Within SevenNet-0 (machine-learned potential), YCuF6 [R-3m, #166] is found to have a mean atomic volume of 11.2 Å^3/atom.

C4H21NO6 [P2_1/m, #11] was studied in r2SCAN+D4, where its mean atomic volume equals 7.7 Å^3/atom. Experiment gives it a volume of 8.33 Å³/atom (150 K, diffraction).

Within HSE06, CsBiS2 [R3m, #160] is found to have a mean atomic volume of 30.6 Å^3/atom.

La2NiCdO6 [R-3, #148] (R-3 ordering, 50% unlike pairs) was studied in PBEsol, where its mean atomic volume equals 12.6 Å^3/atom.

Within PBEsol, Pb5HgSe6 [C2/m] (-1.5% biaxial strain in the (001) plane) is found to have a mean atomic volume of 27.2 Å^3/atom.

Within AM05, W2CrMn [Fm-3m] is found to have a mean atomic volume of 13.2 Å^3/atom.

C10H10Cl2HgN6O2 [P-1, #2] (under an applied pressure of 1.5 GPa) was studied in optPBE-vdW, where its mean atomic volume equals 10.5 Å^3/atom. Experiment gives C10H10Cl2HgN6O2 (P-1) at ambient pressure a volume of 11.54 Å³/atom (298 K, diffraction).

Rb2Li2ZrS4 [C2] was studied in PBEsol, where its mean atomic volume equals 25.9 Å^3/atom.

BaBi2O4 [R-3m, #166] was studied in vdW-DF2, where its mean atomic volume equals 22.4 Å^3/atom.

Ba2Sr4TiO8 [I4/mmm] was studied in MACE-MPA-0 (machine-learned potential), where its mean atomic volume equals 18.5 Å^3/atom.

Within r2SCAN+rVV10, CrNiF6 [R-3, #148] is found to have a mean atomic volume of 11.0 Å^3/atom.

Within r²SCAN, NbCr3C2N2 [C2/m, #12] is found to have a mean atomic volume of 8.9 Å^3/atom.

Within MEAM (force field), Fe7Al2 [P-3m1, #164] (under an applied pressure of 10 GPa) is found to have a mean atomic volume of 11.3 Å^3/atom.

Na2AgTlF6 [R3] (at 7.5 GPa) was studied in HSE06, where its mean atomic volume equals 13.3 Å^3/atom.

Mn4N [Pm-3m, #221] was studied in PBEsol (remark: doubtful), where its mean atomic volume equals 10.0 Å^3/atom. Experiment gives Mn4N (Pm-3m) a volume of 11.57 Å³/atom (diffraction).

InSeBr [P3m1] was studied in r2SCAN+D3(BJ), where its mean atomic volume equals 28.3 Å^3/atom.